formula	symmetry	case	theory	remark	highest optical phonon frequency at Γ [cm⁻¹]	measured
NaBC	#194	biaxial ε∥ = +3%, (0001) plane	r²SCAN+D3(BJ)-ATM	without LO-TO splitting	951	-
Au2PdZn	P4/mmm	-	GGA-PBEsol	without LO-TO splitting	189	-
tetradymite Bi2Te2S	-	shear strain of +1.2% between the [11-20] and [0001] directions	rVV10	without LO-TO splitting	183	-
AuSbTe	C2/c	-	GGA-PBEsol	without LO-TO splitting	162	highest zone-centre phonon 159 cm⁻¹ (micro-Raman)
Ti2Ru3Sn	#164	-	PET-OMat-S (machine-learned potential)	without LO-TO splitting	249	-
ordered Sc0.5Al0.5N	#141	biaxial ε∥ = -4.5%, (110) plane	r2SCAN meta-GGA	without LO-TO splitting	796	-
K2GaH5	#123	-	N12	without LO-TO splitting	1429	-
PbGe2SSeTe	#107	keeping the Sn2PbSSeTe lattice	PET-MAD-S 1.6 (machine-learned potential)	without LO-TO splitting	246	-
Cd4Mg3Se2Te5	#160	-	GGA-PBEsol	without LO-TO splitting	298	-
ordered Al0.25In0.25Ga0.5As0.75Sb0.25	#38	biaxial ε∥ = +1.5%, (001) plane	r2SCAN meta-GGA	without LO-TO splitting	316	-
ordered TaSi0.5Ge0.5	#10	-	HSE06 hybrid DFT	without LO-TO splitting	382	-
SiBr2Cl	#12	under 0.5 GPa pressure	BEEF-vdW	without LO-TO splitting	568	-